Calculated properties

PBE gives ordered Sr0.5Ca0.5TiO3 (space group Amm2) an atomic volume of 12.1 Å³ per atom.
r2SCAN gives Hf2TiMoSi4 (space group Pm) (+2% biaxial strain in the (001) plane) an atomic volume of 16.0 Å³ per atom.
PBE+D3(BJ) gives InAlSe2Te (space group Cm) (-0.75% uniaxial strain along [100]) an atomic volume of 25.4 Å³ per atom.
PBEsol gives NbTi3Si2Ge2 (space group Pmm2) (-0.8% (001) biaxial strain) an atomic volume of 15.3 Å³ per atom.
r2SCAN gives cubic rubidium hexaiodoplatinate an atomic volume of 40.9 Å³ per atom. Experiment gives it a volume of 39.20 Å³/atom (diffraction).
PET-OMAD-S (machine-learned potential) gives ordered Ta0.5Nb0.5N (space group Cm) (-1.2% strain applied along the [001] axis) an atomic volume of 11.2 Å³ per atom.
PET-OMat-S (machine-learned potential) predicts that TbNi2B2C (space group I4/mmm) has an atomic volume of 10.9 Å³ per atom. Measurements on TbNi2B2C (I4/mmm) find a volume of 10.96 Å³/atom (diffraction).
MACE-MPA-0 (machine-learned potential) gives CoPd3Cu2Sn6 (space group P-3m1) an atomic volume of 19.7 Å³ per atom.
PET-OMAD-S (machine-learned potential) gives LuGaO3 (space group P63/mmc) an atomic volume of 11.9 Å³ per atom.
MACE-MPA-0 (machine-learned potential) predicts that In2AlP2Sb (space group Imm2) (-1% (001) biaxial strain) has an atomic volume of 27.1 Å³ per atom.
SevenNet-l3i5 (machine-learned potential) gives CdGeN2 (space group R3m) (at 12 GPa) an atomic volume of 12.9 Å³ per atom.
PBEsol predicts that MgCdZnO3 (space group P21) (-1.5% (001) biaxial strain) (remark: doubtful: it relaxed to a cell whose proportions differ from the given one's by over 8%) has an atomic volume of 13.0 Å³ per atom.
PBE predicts that germanium nitride (space group I-43d) (-1.5% (110) biaxial strain) has an atomic volume of 11.3 Å³ per atom.
LDA predicts that ordered Sc0.5In0.5N (space group Pmn21) (+1.6% strain applied along the [001] axis) has an atomic volume of 14.5 Å³ per atom.
MACE-MPA-0 (machine-learned potential) gives GeSi2O6 (space group C222) (-1.6% strain applied along the [100] axis) an atomic volume of 14.8 Å³ per atom.
PET-OMat-S (machine-learned potential) predicts that Au4PdIn2Sn (space group Pmm2) has an atomic volume of 20.8 Å³ per atom.
PBEsol predicts that La3Pt3As4 (space group I-43d) has an atomic volume of 21.8 Å³ per atom.
MACE-MPA-0 (machine-learned potential) predicts that TiVO4 (space group P21/m) (-3% (100) biaxial strain) has an atomic volume of 16.3 Å³ per atom.
LDA gives LiSbSe2 (space group Cm) (-3% (001) biaxial strain) an atomic volume of 21.3 Å³ per atom.
PBE+D3(BJ) predicts that GaTaAs2I2 (space group Pm) (at 1 GPa) has an atomic volume of 24.9 Å³ per atom.
PBEsol predicts that tetragonal platinum(II) sulfide (+0.75% (001) biaxial strain) has an atomic volume of 18.5 Å³ per atom. As measured, unstrained PtS (P42/mmc) has a volume of 18.36 Å³/atom (diffraction).
PBE+U predicts that Y4Cr3O12 (space group R-3) has an atomic volume of 11.2 Å³ per atom.
SevenNet-l3i5 (machine-learned potential) gives PbSrSn2O6 (space group P-6m2) an atomic volume of 15.8 Å³ per atom.
LDA gives Cd5S4Te (space group I4/m) an atomic volume of 21.0 Å³ per atom.
SevenNet-0 (machine-learned potential) predicts that MgAl (space group P2/m) (-0.5% strain applied along the [001] axis) has an atomic volume of 19.7 Å³ per atom.
SevenNet-0 (machine-learned potential) gives KLaTi2O6 (space group P4/mmm) an atomic volume of 12.2 Å³ per atom.
GFN1-xTB (tight binding) predicts that ordered Mo0.75W0.25S2 (space group P-6m2) (remark: doubtful: it relaxed to a cell whose proportions differ from the given one's by over 8%) has an atomic volume of 17.6 Å³ per atom.
PBE predicts that HfMn4Al8 (space group I4/mmm) has an atomic volume of 14.1 Å³ per atom.
MACE-MPA-0 (machine-learned potential) gives VWCN (space group Pmm2) an atomic volume of 9.6 Å³ per atom.
PBEsol predicts that Y2HfGeO7 (space group Cm) (+1.6% strain applied along the [010] axis) has an atomic volume of 15.0 Å³ per atom.
non-SCC DFTB (tight binding) gives orthorhombic tridymite (silica) (space group C2221) (+3% strain applied along the [010] axis) an atomic volume of 14.0 Å³ per atom. Measurements on unstrained SiO2 (C2221) find a volume of 15.08 Å³/atom (diffraction).
PBE gives ordered Sn0.5GeSi1.5N4 (space group Pm) (-2% strain applied along the [001] axis) an atomic volume of 12.1 Å³ per atom.